[B3LYP] BeCdHgSe₃ (space group Cm, #8): theoretical electronic band gap = 1.77 eV
[r2SCANh] cyclododecasulfur (sulfur), +3% (001) biaxial strain, out-of-plane dimension fixed: theoretical electronic band gap = 3.16 eV; vs experimental value: unstrained S (Fddd): band gap = 2.5 eV
[PBEsol+DMFT] Cr₃Pt₂Pd₅ (space group P4/mmm, #123): theoretical electronic band gap = 0.00 eV
[r2SCAN+D3(BJ)] ordered ZrS₁.₂₅Se₀.₅Te₀.₂₅ (space group P3m1, #156): theoretical electronic band gap = 0.00 eV
[r2SCAN+D3(BJ)] Sb₄S₃ (space group R3̄m, #166), biaxially strained by -1.5% in the (0001) plane: theoretical electronic band gap = 0.00 eV
[r2SCAN] Cs₂SiS₃ (space group C2/m, #12), +2% uniaxial strain parallel to [100]: theoretical electronic band gap = 3.39 eV
[PBEsol+DMFT] InNbS₃ (space group P2₁/m, #11): theoretical electronic band gap = 0.00 eV
[r2SCAN+rVV10] Ti12CO3N2 (space group Cmm2): theoretical electronic band gap = 0.00 eV
[B3PW91] CaZnCdSO₆ (space group R3, #146) (remark: doubtful: the cells may differ in a second way, such as a distortion that only some of them made, so their differences needn't come from the stated change): theoretical electronic band gap = 4.17 eV
[HSE06] TiZrBi (space group P4/nmm): theoretical electronic band gap = 0.00 eV
[optB88-vdW] C7H3ClN2O2 (space group P-1), +1.6% uniaxial strain along [010]: theoretical electronic band gap = 2.61 eV
[r2SCAN] CaCu₂Sn₂ (space group Cmcm, #63): theoretical electronic band gap = 0.00 eV
[r2SCAN+D3(BJ)] hafnium pentatelluride (HfTe₅) (space group Cmcm, #63), -4.5% uniaxial strain parallel to [100]: theoretical electronic band gap = 0.00 eV; vs experimental value: unstrained HfTe5 (Cmcm): band gap = 0.01 eV (single crystal, 15 K, ARPES)
[mTASK] C₆H₁₂AgN₂O₈ (space group P1̄, #2): theoretical electronic band gap = 0.00 eV
[AK13] MgK2SiTeSe3 (space group Cm): theoretical electronic band gap = 3.20 eV
[GLLB-SC] MgHgZnS3 (space group Imm2): theoretical electronic band gap = 2.48 eV
[GLLB-SC] rock-salt yttrium nitride (space group Fm3̄m, #225): theoretical electronic band gap = 1.58 eV; vs experimental value: band gap = 1.5 eV
[AM05] Cu₂ZnSiSSe₃ (space group Cm, #8), Cm atomic arrangement with 50% mixed pairs: theoretical electronic band gap = 0.89 eV
[HSE06] Fr₄NaAg₃S₄ (space group C2/m, #12): theoretical electronic band gap = 2.55 eV
[optB88-vdW] K₂BaIrO₄ (space group I4̄m2, #119), biaxially strained by -2% in the (001) plane: theoretical electronic band gap = 0.24 eV
[PBEsol] SrIr₂In₉ (space group P6/mmm, #191), +2.4% (112̄0) biaxial strain, out-of-plane dimension fixed: theoretical electronic band gap = 0.00 eV
[HSE06] MgCd2SSe2 (space group P3m1): theoretical electronic band gap = 1.10 eV
[HSE12s] YCo₂P₂ (space group I4/mmm, #139): theoretical electronic band gap = 0.00 eV
[LDA] C₇H₇N₅O₂S (space group P1̄, #2): theoretical electronic band gap = 3.56 eV